Q: What does MACE-MPA-0 (machine-learned potential) give for In2AlP3 in I-4m2?
A: The mean atomic volume is 24 Å^3/atom.

Q: What does GGA-PBE give for Cs2ZrWCl6 in P-3m1?
A: The ΔEf is -1.4 eV atom⁻¹.

Q: What does GGA-PBE give for ZrCoSi2 in P4/mmm?
A: The mean atomic volume is 14 Å^3/atom.

Q: What does GGA-PBEsol give for monoclinic ZnWO4 (+1.5% uniaxial strain along [100])?
A: The a is 4.741 Å, the lattice constant b is 5.685 Å, the c is 4.908 Å, the crystal density is 7.864 g/cm³, the average nearest-neighbour interatomic distance is 1.882 Å and the shortest bond length from Zn to its first coordination sphere is 2.042 Å.
In the lab, ZnWO4 (P2/c) shows a = 4.698, b = 5.722, c = 4.928 Å (powder XRD, on the paper's own axes). In the lab, unstrained ZnWO4 (wolframite, P2/c) shows a density of 7.872 g/cm³ (298 K, X-ray diffraction).

Task: estimate the GGA-PBEsol result for NiVTe4 in P21/m (+1.2% uniaxial strain along [010]).
Answer: DOS within ~0.4 eV of EF 0.617 states/eV per atom, total energy per atom referenced to zero strain 0.422 meV per atom and uniaxial stress (tension positive) 0.507 GPa

Task: estimate the HSE06+D3(BJ) result for perovskite SrTaNO2 in I4/mcm (+1.5% biaxial strain in the (100) plane).
Answer: computed energy gap 2.1 eV
Experimentally, unstrained SrTaNO2 (tetragonal perovskite, I4/mcm) has a band gap of 2.1 eV (powder, diffuse reflectance).

Task: estimate the PET-OMat-S (machine-learned potential) result for Ba2HfZrO6 in Fm-3m.
Answer: mean atomic volume 15 Å^3/atom

Q: What does r²SCAN give for Pb2TiNbO6 in P4/mmm?
A: The mean atomic volume is 13 Å^3/atom.